Formula  Space group  System  Method  Remark  Theoretical band gap [eV]  expt.
zinc orthostannate (Zn2SnO4)  Pbam  biaxially strained by +0.5% in the (001) plane  DFT (PBE)  -  1.07  -
Li2CoCl4  Cmmm  -  PBEsol+U  -  2.55  -
L11 NiCu  -  -  LAK  -  0.00  -
Na2Ba2H3F3  P-4m2  at 3 GPa  HSE06@PBE  -  4.68  -
hcp titanium  -  biaxially strained by +2.4% in the (0001) plane  DFT (r2SCAN)  -  0.00  unstrained Ti (P63/mmc): band gap = 0 eV (a metal, no gap)
Bi4Te3Se3  -  sheet, +2.25% biaxial strain in its plane  RPBE  -  0.58  -
boron arsenide (BAs)  -  2D form  DFT (PBE)  -  0.75  -
CuPt-ordered In2SbAs  R3m  -  AM05  -  0.00  InAs0.50Sb0.50 (alloy, zinc blende, F-43m): band gap = 0.11 eV (film, 5 K, magneto-infrared transmission)
tungsten dinitride (WN2)  Fd-3m  -  DFT (r2SCAN)  -  0.86  -
FeNiAsBr  P3m1  -  DFT (PBEsol)  -  0.00  -
zinc-blende GaSb  F-43m  -  B3PW91  -  0.62  band gap = 0.7 eV (zincblende, 300 K)
Zn2HfSiO6  R3  -  DFT (PBE)  -  3.53  -
Si2COS  Cc  -0.8% uniaxial deformation along [010]  PBE0@PBE  -  4.48  -
SnPbSi14  P-42m  on the lattice of SnGeSi14  SCAN  doubtful: so small a gap may close between the k-points  0.07  -
K2TaNbO6  P4/mmm  -  LAK  -  2.06  KTa0.5Nb0.5O3 (alloy): band gap = 3.6 eV
A-type Lu2O3  P-3m1  -  r²SCANh  -  5.47  Lu2O3 (cubic, Ia-3): band gap = 5.8 eV
LiLaHfZrO6  I-4  -  DFT (r2SCAN)  -  4.28  -
HfZrGe2O8  I-4m2  -  DFT (PBEsol)  -  4.27  -
HgZnSeTe  P3m1  -  hybrid DFT (HSE06)  -  0.00  -
Li2RhScO4  P-3m1  -  AM05  -  0.99  -
cadmium metasilicate (CdSiO3)  C2/m  biaxially strained by -3% in the (100) plane  HSE06@PBE  -  3.80  unstrained CdSiO3 (P21/c): band gap = 5.1 eV (powder, 10 K, synchrotron UV-VUV luminescence excitation edge)
SnGe5  Imm2  biaxially strained by +0.8% in the (100) plane  DFT (PBEsol)  -  0.00  -
Na2YAgBr6  Fm-3m  -  PW91  -  2.49  -
B6P5As  Cm  -  DFT (PBEsol)  -  1.02  -